First-principles data

AgInSeTe (R3m), under biaxial strain of +2.4% in the (0001) plane, other dimensions fixed by HSE06 hybrid DFT => density of states within about 0.2 eV of the Fermi energy 0.177 states/eV per atom
Mn4Fe2PtNi3 (P4mm) by DFT-LDA => density of states within about 0.2 eV of the Fermi energy 1.231 states/eV per atom, spin polarization near the Fermi level 43.45 %, maximum local spin moment 2.958 μB
MgScIr4 (F-43m), in the unit cell of MgYIr4 by AM05+U => density of states within about 0.2 eV of the Fermi energy 0.925 states/eV per atom
L21-TiNi2Al, -1.6% (001) biaxial strain by LAK => density of states within about 0.2 eV of the Fermi energy 0.822 states/eV per atom, average electron speed at the Fermi level 2.954 10⁵ m/s, strain energy per atom 2.644 meV/atom, mean in-plane stress (negative in compression) -2.961 GPa
Ta5Nb3 (Im-3m) by r2SCAN-L (remark: doubtful) => density of states within about 0.2 eV of the Fermi energy 1.504 states/eV per atom
MoAl2 (P6422) by r2SCAN+SOC => density of states within about 0.2 eV of the Fermi energy 0.712 states/eV per atom
B2 TiAu (Pm-3m) by MS0 => density of states within about 0.2 eV of the Fermi energy 0.682 states/eV per atom, average electron speed at the Fermi level 4.059 10⁵ m/s, spin polarization near the Fermi level 12.87 %, maximum local spin moment 0.820 μB [experimental value: TiAu (orthorhombic Pmma): ordered moment = 0.15 μB (for Ti, neutron diffraction)]
PtCo3Ge2 (P-6m2) by r2SCAN meta-GGA => density of states within about 0.2 eV of the Fermi energy 0.717 states/eV per atom, spin polarization near the Fermi level -52.26 %, maximum local spin moment 1.608 μB
LiYbMn2P2 (P-3m1) by r2SCAN+rVV10 (remark: not the ground state; doubtful) => density of states within about 0.2 eV of the Fermi energy 1.171 states/eV per atom
Hf5In (Cmmm) by MS-PBEl => density of states within about 0.2 eV of the Fermi energy 1.089 states/eV per atom
Ti3STe5 (P3m1), +3% biaxial strain in the (0001) plane, other dimensions held by BEEF-vdW => density of states within about 0.2 eV of the Fermi energy 0.539 states/eV per atom
Sc6CuGa2 (P-62m) by r2SCAN meta-GGA (remark: doubtful: the average over energy may be far from the value at the Fermi level itself, and can even change the other way) => density of states within about 0.2 eV of the Fermi energy 1.366 states/eV per atom